HSE06 predicts that the strontium titanium vanadium oxide Sr2TiVO6 [C2/m] has a calculated E_gap of 1.7 eV. HSE06 predicts that the magnesium indium tantalum nitride Mg2InTaN4 [I-42m] has a calculated E_gap of 3.2 eV. r2SCAN+rVV10 gives the hafnium telluride Hf5Te8 [C2/m] a calculated E_gap of 0.0 eV. HSE06 gives Li2Hf(BO3)2 [P-3] a calculated E_gap of 7.0 eV. GW (G0W0@r2SCAN) predicts that SrZn2P2 [P-3m1] has a calculated E_gap of 1.7 eV. As measured, it has a band gap of 1.7 eV (powder, diffuse reflectance). r2SCAN gives K3LiTh2O6 [C2/m] a calculated E_gap of 4.5 eV. HSE06 predicts that RbLaTeBr2 [Cmcm] has a calculated E_gap of 1.8 eV. HSE06 predicts that RbSrTmBr6 [P-31c] (remark: 4f levels left out) has a calculated E_gap of 6.0 eV. HSE06 gives C5H3BrO2 [P21/c] a calculated E_gap of 3.4 eV. HSE06 gives the cesium silver cadmium bromide Cs3AgCd2Br8 [P-3m1] a calculated E_gap of 3.3 eV. HSE06 predicts that the cesium silver cadmium fluoride Cs3AgCd2F9 [P-3m1] has a calculated E_gap of 1.1 eV. HSE06 predicts that BaAgPS4 [I-4] has a calculated E_gap of 3.4 eV. r2SCAN+rVV10 gives C16H15NOS [P1] a calculated E_gap of 2.0 eV. HSE06 gives Au3Sn2Bi intermetallic [P21/m] a calculated E_gap of 0.0 eV. HSE06 predicts that InPS4 [P-1] has a calculated E_gap of 2.8 eV. Experiment gives InPS4 (I-4) a band gap of 3.44 eV. r2SCAN predicts that the francium rubidium palladium fluoride Fr2RbPdF6 [I4/mmm] has a calculated E_gap of 1.2 eV. HSE06 gives Ce2NiSiI2 [P3m1] a calculated E_gap of 0.4 eV. r2SCAN gives La3CuO [Cmcm] a calculated E_gap of 0.0 eV. GW (G0W0@r2SCAN) gives hexagonal antiperovskite Ba3SbN [P63/mmc] a calculated E_gap of 1.5 eV. r2SCAN+rVV10 gives AgBiSnSe3 [P21/m] a calculated E_gap of 1.0 eV. r2SCAN gives NiPdCu6 [P4/mmm] a calculated E_gap of 0.0 eV. r2SCAN+U gives olivine LiCoPO4 a calculated E_gap of 3.4 eV. Measurements on it find an optical gap of 4.6 eV (powder, main absorption edge in diffuse reflectance). HSE06 predicts that AgInSbS4 [Imma] has a calculated E_gap of 0.0 eV. HSE06 predicts that Ga2AlCrSe6 [C2/c] has a calculated E_gap of 1.4 eV. r2SCAN gives CaPd6Ga4 [P-6m2] a calculated E_gap of 0.0 eV. HSE06 predicts that the strontium iron rhodium oxide Sr4FeRh2O9 [P321] has a calculated E_gap of 1.4 eV. r2SCAN+rVV10 predicts that the sodium silver strontium chloride NaAgSr2Cl6 [R3] has a calculated E_gap of 4.0 eV. HSE06 predicts that YPSe2S2 [P-1] has a calculated E_gap of 2.5 eV. HSE06 gives C4H6N8O4 [Fdd2] a calculated E_gap of 4.5 eV. HSE06 predicts that Cs2SnIBr3 [I4mm] has a calculated E_gap of 1.5 eV. HSE06 gives the yttrium manganese oxide YMnO3 [P63cm] a calculated E_gap of 2.6 eV. Measurements on it find an optical gap of 1.35 eV (powder, absorption edge). GW (G0W0@r2SCAN) predicts that bismutocolumbite (BiNbO4) has a calculated E_gap of 4.5 eV. As measured, it has a band gap of 3.08 eV (powder, diffuse reflectance).